{"compound": "D03 AlFe3", "system": "under 2.5 GPa pressure", "measured": "AlFe3 (Fm-3m) at ambient pressure: ordered moment 1.5 μB (for Fe)", "method": "WC", "⟨v_F⟩ [10⁵ m/s]": 2.293, "highest spin magnetic moment among all atomic sites [μ_B]": 2.285}
{"compound": "hcp Co", "system": "+1.6% biaxial strain parallel to (0001)", "method": "PW91", "remark": "doubtful", "⟨v_F⟩ [10⁵ m/s]": 3.290, "strain energy [meV/atom]": 7.839}
{"compound": "PtIr3", "space_group": "Pm-3m", "method": "WC", "remark": "doubtful", "⟨v_F⟩ [10⁵ m/s]": 4.645}
{"compound": "Ru3Ir", "space_group": "Pmm2", "system": "+3% biaxial strain in the (001) plane", "method": "DFT (PBE)", "remark": "doubtful", "⟨v_F⟩ [10⁵ m/s]": 5.027}